DFT results

Compound	Symmetry	Case	Theory	Remark	Volume [Å³/atom]	measured
Hf₅C₄S	R3̄m	-	PBEsol	-	13	-
KPH	P1	-3% uniaxial strain along [100]	PBEsol	-	23	-
calcium chromium arsenide Ca₂CrAs₃	P1̄	-	PBEsol	-	22	-
Cd2Mg2SSe3	P3m1	-	WC	-	26	-
mercury tin arsenide HgSnAs₂	Pmn2₁	-	SevenNet-0 (machine-learned potential)	-	30	-
Y4Pb5Ge	C2/m	-	r2SCAN	-	28	-
BeSnPAs	Cc	-	vdW-DF2	-	23	-
Au-Ag compound Au₈Ag₃	C2/m	(001) plane strained biaxially by -3%	vdW-DF-cx	-	17	-
Lu3ScSb4	Pm-3m	-1.5% uniaxial strain along [111]	r2SCAN	-	27	-
CoPt6In	P4/mmm	+1% biaxial strain in the (001) plane	LDA	not the ground state	15	-
A15 Ta₃Au	-	uniaxially strained by +2.4% along [110]	PBEsol	-	17	unstrained Ta3Au (Pm-3n): volume = 17.78 Å³/atom (diffraction)
In3Al2BP6	P3m1	at 4.5 GPa	GFN1-xTB (tight binding)	-	21	-
scandium manganese copper silicide Sc₂MnCuSi₄	Amm2	(001) plane strained biaxially by +1.2%	r2SCAN	-	15	-
La-Cu-In compound La₃Cu₄In₄	I4̄3m	-	PBEsol	-	22	-
K₆Bi₂SC₄O₁₆	Fd3̄	-	r2SCAN	-	16	-
magnesium mercury zinc selenide Mg₃HgZn₄Se₈	P3m1	(0001) plane strained biaxially by -3%	PET-MAD-S 1.6 (machine-learned potential)	-	24	-